First-principles data

| Compound | Space group | System | Theory | Remark | Result | experiment |
|---|---|---|---|---|---|---|
| ordered Zr0.5Ti0.5S2 | P-4m2 | - | DFT-PBE | - | volume 19.7 Å³/atom | - |
| rutile (O2Ti) | - | - | DFT-PBE | - | volume 10.7 Å³/atom | volume = 10.39 Å³/atom (diffraction) |
| Cs2Se4Si | C2/m | - | r2SCAN+D4 | doubtful: it includes the strain energy of another functional's geometry | formation energy -1.02 eV/atom | - |
| willemite-II N4Si3 | - | - | non-SCC DFTB (tight binding) | - | energy relative to the P31c structure 15.77 meV/atom | - |
| ordered Ge0.25Si0.75O2 | P321 | P321 order with 12% unlike pairs | MACE-MPA-0 (machine-learned potential) | - | formation energy -2.67 eV/atom | - |
| ordered Hf0.5Zr0.5S2 | - | freestanding sheet, +2% uniaxial strain in its plane, at right angles to a shortest lattice vector | GLLB-SC | - | hole mass (harmonic mean over directions) 0.316 m_e | - |
| ordered Cd0.5Hg0.5Te | P-4m2 | - | DFT-PBEsol | - | volume 34.6 Å³/atom | - |
| Cs2F6Pd | Fm-3m | - | DFT (LDA) | - | volume 17.7 Å³/atom | volume = 20.25 Å³/atom (diffraction) |
| S4VW | P-6m2 | - | DFT-PBE | - | magnetic moment 0.14 μB/atom | - |
| AlGa2N3 | R3 | - | PET-MAD-S 1.6 (machine-learned potential) | - | volume 11.1 Å³/atom | - |
| NiO | R-3m | - | RPBE | - | volume 9.5 Å³/atom | NiO (Fm-3m): volume = 9.12 Å³/atom (diffraction) |
| Nb2Se6Zn | P4_2/mnm | at 6 GPa | DFT-PBE | - | density of states within about 0.4 eV of the Fermi level 0.471 states/eV per atom | - |
| ordered SnSe1.25S0.75 | Cm | +0.5% uniaxial strain along [100] | DFT-PBE | doubtful | hole mass (harmonic mean over directions) 0.642 m_e | - |
| SnTa2Zn | Pmmm | - | PET-OMat-S (machine-learned potential) | - | formation energy 0.14 eV/atom | - |
| NbN | P63mc | - | DFT-PBEsol | - | formation energy -0.92 eV/atom | NbN (phase not stated): formation enthalpy = -56.2 kcal/mol (298 K) |
| BiNiO3 | R3c | +1.5% biaxial strain in the (11-20) plane | DFT-PBE | - | volume 12.0 Å³/atom | - |